Q: What does DFT-r2SCAN give for In$_{2}$IrLa [No. 57]?
A: The theoretical E$_{g}$ is 0.0 eV.

Task: estimate the DFT-r2SCAN result for Cu$_{3}$Ir [No. 166].
Answer: rms group velocity of electrons at the Fermi energy 6.45 10⁵ m/s, Drude plasma frequency for E ∥ a 7.05 eV, plasma frequency along the b axis 7.05 eV and intraband plasma frequency for c-axis polarisation 5.64 eV

Q: What does DFT-r2SCAN give for monticellite (CaMgSiO4) [Pnma]?
A: The aa component of the lattice thermal conductivity tensor at 300 K (BTE with r2SCAN force constants) is 5.08 W/(m K), the κ$_{L}$ along b at 300 K (r2SCAN, phonon BTE) is 7.75 W/(m K), the c-axis lattice thermal conductivity at 300 K from the Boltzmann transport equation with r2SCAN is 7.66 W/(m K), the mean free path above which phonons carry half of the heat at 300 K (Boltzmann transport, r²SCAN) is 25.6 nm, the average lattice thermal conductivity κ$_{L}$ at 300 K without isotope scattering (Boltzmann transport equation, r2SCAN) is 6.93 W/(m K) and the four-phonon contribution to the total scattering rate of heat-carrying phonons at 300 K (BTE, r2SCAN) is 5.1 %.
In experiments on CaMgSiO4 (Pnma), the thermal conductivity is 3.31 W/(m K) (polycrystal, 98.3% dense, 308 K, steady state on a machined disk) and the thermal conductivity is 3.19 W/(m K) (monticellite, 298 K).

Task: estimate the DFT-r2SCAN result for an orthorhombic K2ZnS2(110) slab [Ibam].
Answer: surface energy γ 0.3 J m-2

Task: estimate the r2SCAN with independent particles and HSE06's gap, at long wavelengths result for ordered GaSe$_{0.5}$S$_{0.5}$ [No. 156].
Answer: Δn(ω→0) in the IPA 0.060 and static refractive index in the independent-particle approximation 2.62

Task: estimate the r2SCAN, of the electrons alone, at long wavelengths result for C-type AlP$_{3}$O$_{9}$.
Answer: optical birefringence 0.013 and refractive index 1.593
Measurements on AlP3O9 (I-43d) find a refractive index of 1.545 (powder, at 589 nm, grain immersion).

Q: What does DFT-r2SCAN give for Sc$_{2}$Ca$_{3}$Ge$_{3}$O$_{12}$ garnet?
A: The net spin moment is 0.0 Bohr magnetons per atom.

Q: What does DFT-r2SCAN give for NpSb [No. 123]?
A: The E$_{form}$ is -0.8 eV/atom.

Task: estimate the Boltzmann equation in r2SCAN result for In$_{2}$Te$_{2}$Se [No. 9].
Answer: proportion of κ$_{L}$ due to wave-like phonon tunnelling at 300 K (Boltzmann equation, r2SCAN) 3.64 %, κ$_{L}$,max/κ$_{L}$,min (r2SCAN, 300 K) 1.61, smallest principal value of the lattice thermal conductivity tensor at 300 K calculated with the r²SCAN functional 1.38 W/(m K), mode-averaged phonon linewidth normalized by frequency at 300 K with the r2SCAN meta-GGA 1.9 % and orientation-averaged phonon thermal conductivity at 300 K from r²SCAN Boltzmann transport calculations 1.77 W/(m K)

Q: What does DFT-HSE06 give for CCl$_{2}$F$_{2}$ [No. 43]?
A: The theoretical E$_{g}$ is 7.3 eV.

Q: What does r2SCAN+U give for Ni$_{3}$O$_{5}$H$_{4}$ [No. 62]?
A: The shear modulus G is 27 GPa and the modulus of elasticity is 61 GPa.

Task: estimate the r2SCANh result for Ti$_{6}$BaO$_{13}$ [No. 2].
Answer: theoretical E$_{g}$ 4.0 eV

Q: What does DFT-HSE06 give for Al$_{2}$Ca$_{3}$As$_{4}$ [No. 15]?
A: The E$_{form}$ is -1.1 eV/atom.

Task: estimate the the Bethe-Salpeter equation for an X-ray absorption spectrum (on r2SCAN's bands) result for CdBaO$_{2}$ [No. 62] (element: O, site: O2) (remark: at one of O's 2 sites).
Answer: σ$_{abs}$ at the first O K-edge XAS peak (BSE) 1.46 Mb

Q: What does r2SCAN+rVV10 give for a Be$_{2}$ZnSe$_{3}$(010) slab [No. 9]?
A: The E$_{vac}$ − E$_{VBM}$ is 6.1 eV.

Task: estimate the r2SCAN+rVV10 result for a Rb$_{2}$TeSe$_{4}$(22-1) slab [No. 12].
Answer: surface energy γ 0.3 J m-2

Task: estimate the r2SCANh result for Li7NbO6 [R3].
Answer: optical dielectric constant 3.28, lowest zone-center optical phonon frequency 189 cm-1 and maximum phonon frequency ω$_{max}$ at Γ (with NAC) 811 cm-1

Q: What does r2SCAN+rVV10 give for AgZnGaTe3 [Cm]?
A: The density is 5.87 g/cm^3, the E$_{hull}$ (compound itself excluded from the hull) is 17 meV atom⁻¹ and the atomization energy per atom is 2.93 eV/atom.

Q: What does r2SCAN+U give for Mn$_{2}$Na$_{3}$SbO$_{6}$ [No. 12]?
A: The MFP above which phonons contribute half of κ$_{L}$ at 300 K from the Boltzmann transport equation with r²SCAN+U is 31.5 nm, the r2SCAN+U BTE 4ph share of heat-carrying phonon scattering at T = 300 K is 9.4 % and the ratio of polycrystalline (50 nm grains) to single-crystal lattice thermal conductivity at 300 K in r2SCAN+U is 59.9 %.

Task: estimate the DFT-r2SCAN result for a beta-ZrSi(001) slab.
Answer: workfunction 3.5 eV

Q: What does r2SCAN+rVV10 give for In$_{4}$LaCa$_{3}$ [No. 166]?
A: The median-to-maximum ratio of the plasma frequencies along the three principal axes is 0.93, the solar absorptance of a flat surface is 37 % and the quasi-static Q$_{LSPR}$ (−ε$_{1}$/ε$_{2}$) at 300 nm is 0.51.

Q: What does r2SCANh give for ordered ZnSnAs$_{0.5}$P$_{1.5}$ [No. 5] (remark: without LO-TO splitting)?
A: The highest phonon wavenumber at q = 0 (without LO–TO splitting) is 352 cm-1.

Q: What does r2SCAN+rVV10 give for chalcopyrite ZnSiAs$_{2}$ [No. 122]?
A: The lowest zone-center optical phonon frequency is 79 cm-1 and the maximum phonon frequency ω$_{max}$ at Γ (with NAC) is 412 cm-1.

Task: estimate the r2SCAN+rVV10 result for InSiSe$_{3}$ [No. 148].
Answer: bulk modulus B 33 GPa